Q: What does PBE+D3(BJ) give for W2Mo2S7Se (space group Cm)?
A: The calculated smallest direct gap is 1.410 eV.

Task: estimate the HSE06@PBE result for BeZn2S2Se (space group P3m1).
Answer: calculated smallest direct gap 3.200 eV

Task: estimate the HSE06@PBE result for ordered W0.5Mo0.5O3 (space group Pmm2) (+1.12% [010]/[100] shear strain).
Answer: calculated smallest direct gap 2.217 eV

Task: estimate the GGA-PBE result for GaAl5P6 (space group Pmm2) (at the lattice parameters of GaAl5As6).
Answer: calculated smallest direct gap 1.770 eV

Task: estimate the r²SCAN result for TiHf2O6 (space group C222) (+3.6% [100]/[010] shear strain).
Answer: calculated smallest direct gap 4.932 eV

Q: What does HSE06@PBE give for PbHfO2S (space group P4/mmm) (under 2.5 GPa pressure)?
A: The calculated smallest direct gap is 1.963 eV.

Q: What does LDA give for MgSnO2 (space group P4mm)?
A: The calculated smallest direct gap is 1.763 eV.

Q: What does AM05 give for Li2BiF5 (space group I4/m)?
A: The calculated smallest direct gap is 3.915 eV.

Q: What does GGA-PBEsol give for Ba3HfTiO7 (space group I4mm)?
A: The calculated smallest direct gap is 2.001 eV.

Task: estimate the HSE result for In2BAlN4 (space group I-4) ((001) biaxial strain, ε∥ = +2%, ε⊥ = 0).
Answer: calculated smallest direct gap 2.359 eV

Task: estimate the PBE+D3(BJ) result for In4Se3S (space group P3m1).
Answer: calculated smallest direct gap 0.394 eV

Q: What does GGA-PBEsol give for YLuAl2O6 (space group P-3m1) ((10-10) biaxial strain, ε∥ = +2%, ε⊥ = 0)?
A: The calculated smallest direct gap is 3.615 eV.

Task: estimate the PBE0@PBE result for CaSeS (space group Cc).
Answer: calculated smallest direct gap 2.318 eV

Q: What does TASK give for anatase-type ZrO2 (at the lattice parameters of SnO2)?
A: The calculated smallest direct gap is 5.328 eV.
In experiments on unstrained ZrO2 (monoclinic, P21/c), the smallest direct gap is 5.3 eV (electron energy loss spectroscopy).

Q: What does PBE0@PBE give for a sheet of ZrNCl (+1.5% uniaxial strain in its plane, at right angles to a shortest lattice vector)?
A: The calculated smallest direct gap is 4.060 eV.

Task: estimate the LDA result for NaBiS2 (space group R-3m) ((0001)-plane biaxial strain: +2.25%).
Answer: calculated smallest direct gap 1.304 eV
When NaBiS2 (alloy, Fm-3m) is measured, the band gap is 1.4 eV (nanostructure, optical absorption).